First-principles data

DFT-r2SCAN predicts that LaCuCdP2 (P3m1) has a modulus of elasticity in shear of 31 GPa and an E of 82 GPa. DFT-r2SCAN predicts that CaPdF6 (R-3) has a modulus of elasticity in shear of 16 GPa and an E of 38 GPa. DFT-r2SCAN predicts that cubic Ta2TcOs (Fm-3m) has a modulus of elasticity in shear of 138 GPa and an E of 358 GPa. DFT-r2SCAN gives orthorhombic CdBeS2 (Pna2_1) a modulus of elasticity in shear of 35 GPa and an E of 90 GPa. DFT-r2SCAN gives Y4HfN4 (R-3m) a modulus of elasticity in shear of 67 GPa and an E of 173 GPa. r2SCAN+U predicts that La2MnTiO6 (P21/c) has a modulus of elasticity in shear of 72 GPa and an E of 188 GPa. r2SCAN+rVV10 gives K2HfBr6 (P21/c) a modulus of elasticity in shear of 6 GPa and an E of 16 GPa. DFT-r2SCAN gives cubic TiS2 (Fd-3m) a modulus of elasticity in shear of 34 GPa and an E of 85 GPa. DFT-r2SCAN gives Ni3PdSi4 (P21/m) a modulus of elasticity in shear of 80 GPa and an E of 208 GPa. DFT-r2SCAN gives cubic Dy4CrGa12 (Im-3m) a modulus of elasticity in shear of 51 GPa and an E of 126 GPa. When MgSiN2 (Pna21) is measured, the shear modulus is 113 GPa (powder) and the Young's modulus is 281 GPa (powder). DFT-r2SCAN gives chalcopyrite MgSiN2 a modulus of elasticity in shear of 107 GPa and an E of 269 GPa. DFT-r2SCAN gives ScSnO2 (R-3m) a modulus of elasticity in shear of 58 GPa and an E of 150 GPa. DFT-r2SCAN predicts that rhombohedral Li2CuGa2 (R-3m) has a modulus of elasticity in shear of 46 GPa and an E of 111 GPa. r2SCAN+rVV10 predicts that orthorhombic Zr2Hg3In3 (Pmmm) has a modulus of elasticity in shear of 48 GPa and an E of 123 GPa. DFT-r2SCAN gives orthorhombic MnTi2O4 (Pnnm) a modulus of elasticity in shear of 56 GPa and an E of 151 GPa. DFT-r2SCAN predicts that tetragonal Fe3Ni5 (I4/mmm) has a modulus of elasticity in shear of 96 GPa and an E of 250 GPa. r2SCAN+rVV10 predicts that orthorhombic Ho2TeSe2 (Fddd) has a modulus of elasticity in shear of 28 GPa and an E of 69 GPa. r2SCAN+rVV10 predicts that monoclinic SrAl4O7 (C2/c) has a modulus of elasticity in shear of 52 GPa and an E of 136 GPa. DFT-r2SCAN predicts that half-Heusler MnNiSb (F-43m) has a modulus of elasticity in shear of 56 GPa and an E of 144 GPa. DFT-r2SCAN gives orthorhombic NdNiGe2 (Cmcm) a modulus of elasticity in shear of 55 GPa and an E of 140 GPa. DFT-r2SCAN predicts that triclinic AgZn16Sn15As24N8 (P1) has a modulus of elasticity in shear of 35 GPa and an E of 90 GPa. DFT-r2SCAN predicts that Ta2Nb3Mo2 (I4/mmm) has a modulus of elasticity in shear of 44 GPa and an E of 124 GPa. DFT-r2SCAN gives pyrochlore Cd2Sb2O7 a modulus of elasticity in shear of 94 GPa and an E of 240 GPa. DFT-r2SCAN predicts that BaMg8Al4 (I4/mmm) has a modulus of elasticity in shear of 33 GPa and an E of 79 GPa. DFT-PBEsol predicts that ZrW2 (Fd-3m) has a modulus of elasticity in shear of 89 GPa and an E of 236 GPa. DFT-r2SCAN predicts that orthorhombic SnVO4 (Cmmm) has a modulus of elasticity in shear of 117 GPa and an E of 301 GPa. DFT-r2SCAN predicts that CaGa2 (P63/mmc) has a modulus of elasticity in shear of 48 GPa and an E of 112 GPa. DFT-r2SCAN predicts that CuSbS (Pnma) has a modulus of elasticity in shear of 27 GPa and an E of 70 GPa. DFT-r2SCAN gives tetragonal Sc4AsS3 (I4/mmm) a modulus of elasticity in shear of 62 GPa and an E of 154 GPa. DFT-r2SCAN gives orthorhombic ThAuAl2 (Cmcm) a modulus of elasticity in shear of 56 GPa and an E of 145 GPa. DFT-r2SCAN predicts that cubic Mo3Ni3C (Fd-3m) has a modulus of elasticity in shear of 122 GPa and an E of 319 GPa. In experiments on HgTe (F-43m), the shear modulus is 14.7 GPa and the Young's modulus is 39.4 GPa (290 K, Hill average from single-crystal stiffnesses). r2SCAN+rVV10 gives cinnabar-type HgTe a modulus of elasticity in shear of 14 GPa and an E of 36 GPa.